Task: estimate the r2SCAN+U+rVV10 result for rubidium lithium iron chloride (Rb₂LiFeCl₆) (Fm-3m).
Answer: E_f -1.80 eV atom⁻¹

Task: estimate the DFT-PBE result for the Ho-Ta-Os-Ir compound HoTaOsIr (F-43m).
Answer: E_f -0.33 eV atom⁻¹

Q: What does DFT (r2SCAN) give for the Y-Fe-Al compound Y₂Fe₉Al₈ (R-3m)?
A: The E_f is -0.29 eV atom⁻¹.

Q: What does DFT (r2SCAN) give for double perovskite InBiCs₂Br₆ (Fm-3m)?
A: The E_f is -1.35 eV atom⁻¹.

Q: What does DFT-PBE give for BaHCl (P4/nmm)?
A: The E_f is -1.62 eV atom⁻¹.

Q: What does DFT (r2SCAN) give for copper manganese ruthenium oxide (Cu₃MnRu₄O₁₂) (Im-3)?
A: The E_f is -1.06 eV atom⁻¹.

Task: estimate the r2SCAN+rVV10 result for Ta₇Te₂₄I₁₀ (P-1).
Answer: E_f -0.35 eV atom⁻¹

Q: What does DFT-PBE give for lithium molybdenum oxide (Li₂MoO₄) (R3)?
A: The E_f is -2.17 eV atom⁻¹.
Experiment gives Li2MoO4 (R-3) a formation enthalpy of -1520 kJ/mol (298.15 K, National Bureau of Standards evaluation of thermochemical measurements).

Q: What does r2SCAN+rVV10 give for CuICl (P2₁/c)?
A: The E_f is -0.46 eV atom⁻¹.

Task: estimate the PBE+U result for iron chloride (FeCl₃) (R-3).
Answer: E_f -1.06 eV atom⁻¹
Measurements on FeCl3 (molysite, R-3) find a formation enthalpy of -95.8 kcal/mol.

Q: What does PBE+U give for CoCrO₅P (C2/c)?
A: The E_f is -2.21 eV atom⁻¹.

Q: What does DFT-PBE give for the Ti-Nb-Ga compound TiNb₂Ga (P4₂/mmc)?
A: The E_f is -0.23 eV atom⁻¹.

Task: estimate the DFT (r2SCAN) result for Rh3InPbS2 (R-3m).
Answer: E_f -0.55 eV atom⁻¹

Q: What does r2SCAN+rVV10 give for FeSb2Se4 (C2/m)?
A: The E_f is -0.28 eV atom⁻¹.

Q: What does DFT (r2SCAN) give for calcium gold silicide (CaAuSi) (P-6m2)?
A: The E_f is -0.71 eV atom⁻¹.

Task: estimate the DFT (r2SCAN) result for lithium manganese oxide (Li₂MnO₂) (I2₁2₁2₁).
Answer: E_f -1.94 eV atom⁻¹

Q: What does DFT (r2SCAN) give for sodium barium iron sulfide (NaBa₂FeS₄) (P-1)?
A: The E_f is -1.68 eV atom⁻¹.

Q: What does DFT (r2SCAN) give for SrGeB₂O₆ (P2₁/c)?
A: The E_f is -2.54 eV atom⁻¹.

Q: What does r2SCAN+rVV10 give for cesium neodymium oxide (CsNdO₂) (P6₃/mmc)?
A: The E_f is -2.84 eV atom⁻¹.

Task: estimate the DFT (r2SCAN) result for the Ho-Hg compound HoHg (Pm-3m).
Answer: E_f -0.59 eV atom⁻¹

Task: estimate the DFT-PBE result for rock-salt PbSe.
Answer: E_f -0.56 eV atom⁻¹
Experimentally, it has a formation enthalpy of -24.6 kcal/mol (298 K).

Q: What does r2SCAN+U give for cesium chromium fluoride (CsCrF₄) (C2/c)?
A: The E_f is -3.08 eV atom⁻¹.

Task: estimate the r2SCAN+rVV10 result for thallium bismuth oxide (TlBiO₂) (R-3m).
Answer: E_f -0.96 eV atom⁻¹

Task: estimate the DFT (r2SCAN) result for the Li-Ca-In compound LiCa₂In (Fm-3m).
Answer: E_f -0.39 eV atom⁻¹